{"compound": "CdCl2-type NiO₂", "method": "HSE06 hybrid DFT", "calculated least direct gap [eV]": 2.96, "calculated band gap with spin-orbit coupling [eV]": 2.70}
{"compound": "LiBiW2O8", "space_group": "P2/c", "method": "r2SCAN meta-GGA", "calculated least direct gap [eV]": 2.68, "calculated band gap with spin-orbit coupling [eV]": 2.22}
{"compound": "tetragonal CdMg₂S₅Zn₂", "space_group": "I-4m2, #119", "method": "GW (G₀W₀@r²SCAN)", "calculated least direct gap [eV]": 3.90, "quasiparticle weight at valence top": 0.78, "quasiparticle weight at conduction bottom": 0.82, "calculated band gap with spin-orbit coupling [eV]": 3.88, "calculated least direct gap with spin-orbit coupling [eV]": 3.88}
{"compound": "monoclinic Cs₃LaTb₂Te₆", "space_group": "C2/m, #12", "method": "HSE06 hybrid DFT", "remark": "4f levels left out", "calculated least direct gap [eV]": 2.52, "calculated band gap with spin-orbit coupling [eV]": 1.72, "calculated least direct gap with spin-orbit coupling [eV]": 2.40}
{"compound": "trigonal Fr₃O₈V₃", "space_group": "P-3m1, #164", "method": "HSE06 hybrid DFT", "calculated least direct gap [eV]": 2.65, "calculated band gap with spin-orbit coupling [eV]": 2.59}
{"compound": "triclinic CrLa₂MgO₆", "space_group": "P-1, #2", "method": "HSE06 hybrid DFT", "calculated least direct gap [eV]": 2.45}
{"compound": "trigonal Ca₃P₂S₈", "space_group": "P-3m1, #164", "method": "r2SCAN meta-GGA", "calculated least direct gap [eV]": 1.77}
{"compound": "rhombohedral AsMn₂NaO₆", "space_group": "R3, #146", "method": "HSE06 hybrid DFT", "calculated least direct gap [eV]": 2.29}
{"compound": "tetragonal CsCuF₃", "space_group": "I4/mcm, #140", "method": "r²SCAN+U", "calculated least direct gap [eV]": 3.11}
{"compound": "orthorhombic Ga₂STe₂", "space_group": "Imm2, #44", "method": "HSE06 hybrid DFT", "calculated least direct gap [eV]": 2.43, "calculated band gap with spin-orbit coupling [eV]": 2.02, "calculated least direct gap with spin-orbit coupling [eV]": 2.22}
{"compound": "monoclinic CaO₃V", "space_group": "C2/c, #15", "method": "HSE06 hybrid DFT", "calculated least direct gap [eV]": 1.56}
{"compound": "NaSm3Ti2Sb2O14", "space_group": "C2/m", "method": "r2SCAN meta-GGA", "remark": "4f levels left out", "calculated least direct gap [eV]": 2.90, "calculated band gap with spin-orbit coupling [eV]": 2.85, "calculated least direct gap with spin-orbit coupling [eV]": 2.85}
{"compound": "Eu2GeSe4", "space_group": "P21", "method": "HSE06 hybrid DFT", "calculated least direct gap [eV]": 1.63}
{"compound": "monoclinic Br₇Cd₃Rb", "space_group": "C2/m, #12", "method": "HSE06 hybrid DFT", "calculated least direct gap [eV]": 3.10, "calculated band gap with spin-orbit coupling [eV]": 3.05}
{"compound": "trigonal BiO₆SbSn", "space_group": "P312, #149", "experimental value": "BiO6SbSn (cubic pyrochlore, Fd-3m): band gap = 2.83 eV (powder, UV-vis diffuse reflectance)", "method": "r2SCAN meta-GGA", "calculated least direct gap [eV]": 3.17, "calculated band gap with spin-orbit coupling [eV]": 2.39}
{"compound": "LuMoO4", "space_group": "C2/c", "method": "HSE06 hybrid DFT", "calculated least direct gap [eV]": 1.59}